RPA on RPBE's orbitals, for r2SCAN's lowest face gives AlB2-type NbB2 (P6/mmm) a surface energy by the RPA of 2.14 J/m².
r2SCANh predicts that trigonal VSc17Cu18O36 (No. 164) (remark: the magnetic order is undecided) has a largest atomic moment of 1.56 μB and a magnetisation of 0.03 T.
r2SCAN predicts that the (010) surface of MgCoSi2 (Cmcm) (remark: on (010), with the saddle 0.67 eV below the gas) has a barrier to splitting gaseous H2O in r2SCAN of 0.00 eV.
r2SCAN predicts that tetragonal PtPd14Mg (No. 123) has a bulk modulus of 179 GPa.
r2SCAN predicts that Ba3CeCr2O9 (P-3m1) has a volume of 13.5 Å³/atom.
learned potential, on a structure that it relaxed and DFT didn't gives a (010) slab of orthorhombic Ni3La2 (No. 64) (slab: large) an adsorption energy of O by a learned potential, on a structure that it relaxed and DFT didn't of -2.89 eV.
r2SCAN+U gives GaV2O5 (P-1) a calculated least direct gap of 0.12 eV.
HSE06 predicts that cotunnite-type plumbous bromide (No. 62) has a calculated least direct gap of 4.17 eV and a calculated band gap with spin-orbit coupling of 3.41 eV. In the lab, PbBr2 (Pnma) shows a band gap of 4.1 eV (8 K, two-photon excitation spectroscopy).
a hydrogen-like model (on r2SCAN's band mass) predicts that interstitial Li in anatase TiO2 (I41/amd) (remark: a hydrogen-like estimate) has a defect's donor level, below the conduction-band bottom of 0.00 eV and a defect's deepest level, from the nearer band edge of 0.00 eV.
r2SCAN+rVV10 gives a (0001) slab of rhombohedral Cd3Cu2P10 (No. 160) (remark: may be polar) a surface energy of 0.83 J/m2.
HSE06 predicts that orthorhombic ZnRb2Te2 (No. 72) has a calculated band gap of 2.89 eV.
r2SCAN gives cubic Th4GeAs3 (No. 221) a volume of 27.4 Å³/atom.
PBEsol predicts that a (100) slab of cubic Pd7Te (No. 225) has a surface energy of 1.50 J/m2.
HSE06 predicts that tetragonal ZnCuAgGeTe4 (No. 82) has a calculated least direct gap of 0.37 eV and a calculated band gap with spin-orbit coupling of 0.13 eV.
r2SCAN+rVV10 predicts that MnGe2Se4 (Cm) has a shear modulus of 19 GPa and a Young's modulus of 48 GPa.
r2SCAN predicts that Si_i in trigonal Ir3Si2 (No. 164) (remark: sensitive to the k-mesh) has a binding energy of one added Si atom of -0.27 eV.
r2SCAN predicts that a (0001) slab of trigonal Ag3La12KGe4S28 (No. 143) (remark: perhaps lowered by a distortion) has a surface energy of 0.69 J/m2.
Boltzmann equation in PET-MAD, on a structure that the potential relaxed and DFT didn't predicts that In2GeSe (I-42d) (temperature: 300) has a mean lattice thermal conductivity at 300 K by the Boltzmann equation in a learned potential of 4.23 W/(m K), a lattice thermal conductivity in its best direction at 300 K by the Boltzmann equation in a learned potential of 4.27 W/(m K), a lattice thermal conductivity in its worst direction at 300 K by the Boltzmann equation in a learned potential of 4.16 W/(m K), a ratio of the best direction's lattice thermal conductivity to the worst's at 300 K by the Boltzmann equation in a learned potential of 1.03, a mean lattice thermal conductivity with one isotope of each element at 300 K by the Boltzmann equation in a learned potential of 4.26 W/(m K) and a mean width of the phonons, as a share of their frequency, at 300 K by the Boltzmann equation in a learned potential of 2.10 %.
r2SCAN predicts that monoclinic OsHf15Ge16 (No. 8) has a formation energy of -0.58 eV/atom.
r2SCAN predicts that Cs3TaO4 (Pnma) has an electronic permittivity by r2SCAN of 2.84.
r2SCAN predicts that a (301) slab of tetragonal InBe2Hf2 (No. 127) has a work function of 3.95 eV.
HSE06 gives orthorhombic CaGe2B2O8 (No. 62) a calculated band gap of 6.06 eV.
r2SCAN predicts that orthorhombic Zn3Y (No. 62) has a net magnetic moment of 0.00 μB/atom.
r2SCAN+U gives Vac_O^{0} in orthorhombic MoUO5 (No. 54) a change of the net moment by a vacancy of 2 μB.
r2SCAN predicts that Cl_i in orthorhombic Zr2BN (No. 63) has a binding energy of one added Cl atom of -3.63 eV, a volume that one added Cl atom takes up of 17.7 Å³ and a change of the cell's net moment with one Cl atom added of 0.00 μB.
PBEsol gives a (30-31) slab of hexagonal tungsten monocarbide a surface energy of 4.12 J/m2. Measurements on WC (P-6m2) find a mean surface energy of 2.8 J/m².
r2SCAN predicts that Cl_i in rhombohedral Nb6Sr7O21 (No. 148) (remark: with one O atom pushed out of its site) has a volume that one added Cl atom takes up of 15.2 Å³.
r2SCAN+rVV10 predicts that La5Pb2Sb (Pbam) (no spin) has a volume of 34.5 Å³/atom.
DD-r2SCANH with spin-orbit coupling gives monoclinic Al2Ge2O7 (No. 15) a calculated band gap of 7.67 eV.
a hydrogen-like model (on r2SCAN+rVV10's band mass) gives Al_i in tetragonal GaGe2Sb (No. 122) (remark: a hydrogen-like estimate) a defect's donor level, below the conduction-band bottom of 0.00 eV and a defect's deepest level, from the nearer band edge of 0.00 eV.
HSE06 predicts that double perovskite strontium aluminum tantalate has a volume of 11.8 Å³/atom.
r2SCAN gives a (111) slab of cubic AlAgPd2 (No. 225) a surface energy of 1.43 J/m2.